First-principles data

With r2SCAN, we obtain for Au2Ge2Te5 in P-3m1 (lattice parameters set to Ge2Ga2Te5 values) (remark: doubtful) a density of states within about 0.2 eV of the Fermi energy of 0.479 states/eV per atom.
With MACE-MPA-0 (machine-learned potential), we obtain for Co2Fe3Ni7 in Pmmm (remark: without LO-TO splitting) an ω_max(Γ) of 262 cm⁻¹.
With r2SCAN+D3(BJ), we obtain for ZrS3 in P21/m (-1% biaxial strain in the (001) plane) a maximum distance from S to its first-shell neighbors of 2.702 Å and a strain perpendicular to the (001) plane of 0.584 %.
With PBEsol, we obtain for a sheet of CoSb2Te4 a workfunction of 4.11 eV.
With PET-MAD-S 1.6 (machine-learned potential), we obtain for GeSiO4 in P-421m (+0.5% uniaxial strain along [001]) a strain-induced change in total energy of 0.346 meV atom⁻¹ and an applied uniaxial stress (σ > 0 for tension) of 2.578 GPa.
Calculations on nitratine (NNaO3) with MACE-MPA-0 (machine-learned potential) yield a Hill shear modulus of 13.01 GPa, a VRH Young's modulus of 33.30 GPa, an elastic constant C11 of 50.96 GPa, an elastic constant C12 of 18.00 GPa, an elastic constant C13 of 15.33 GPa and an elastic constant C33 of 33.34 GPa. Measurements on it find a shear modulus of 12 GPa (nitratine, single crystal, 298 K, isotropic average), a C11 of 56.81 GPa (ultrasonic), a C12 of 18.9 GPa (nitratine, single crystal, 298 K), a C13 of 19.3 GPa (nitratine, single crystal, 298 K) and a C33 of 37.4 GPa (soda niter, single crystal, 298 K).
With GLLB-SC, we obtain for a sheet of PtS2Se2Zr (both in-plane lattice constants changed by +0.75%) a me* of 0.40 m_0.
Calculations on hexagonal ILiO3 (+2% isotropic strain within the (0001) plane) with PBE yield a lowest q = 0 optical phonon frequency ν_opt (minus sign if imaginary) of 62.64 cm⁻¹, a relative permittivity εr (electronic contribution, averaged over directions) of 3.463, a long-wavelength refractive index n∞ averaged over polarisation directions of 1.861 and a signed birefringence (nε − nω) of -0.153. In the lab, unstrained ILiO3 (P63) shows an electronic permittivity of 3.61 (in the basal plane, measured optical dielectric tensor). In the lab, unstrained ILiO3 (hexagonal, P63) shows a refractive index of 1.883 (at 633 nm). In the lab, unstrained ILiO3 (α, P63) shows a size of the birefringence of 0.1406 (single crystal, at 1060 nm).
Calculations on a sheet of Se2V with PBEsol (remark: without LO-TO splitting) yield an ω_max(Γ) of 352 cm⁻¹.
Calculations on Al4As6GaIn in C222 with r2SCAN yield a volume per atom of 23.7 Å3/atom.
Calculations on Mg14AlSb in P-6m2 (-3.6% biaxial strain in the (10-10) plane, other dimensions held) with SevenNet-l3i5 (machine-learned potential) yield a strain-induced change in total energy of 16.82 meV atom⁻¹ and a mean in-plane stress (negative in compression) of -3.605 GPa.
With r2SCAN, we obtain for Cr2F18Na6Ti in P321 a total magnetic moment per atom of 0.15 μB per atom.
With rSCAN, we obtain for Al3C5Zr3 in P63/mmc a density of states within about 0.4 eV of the Fermi energy of 0.085 states/eV per atom.
With r2SCAN, we obtain for Ge2MgO7Sr2 in P-421m a volume per atom of 14.9 Å3/atom.
With PBE, we obtain for Cr2Mn3Fe in Amm2 a calculated lowest unoccupied minus highest occupied band energy on the Brillouin-zone sampling grid (can exceed the band gap, 0 if smaller than 0.1 eV) of 0.00 eV.
Calculations on Ag2Al2Sr in I4/mmm with PET-OMAD-S (machine-learned potential) yield an elastic constant C44 of 25.24 GPa, a ν_VRH of 0.336, an aggregate compressional wave velocity VP of 4.047 km/s, a polycrystalline transverse sound velocity of 2.010 km/s and a Debye temperature derived from elastic moduli of 241.1 K.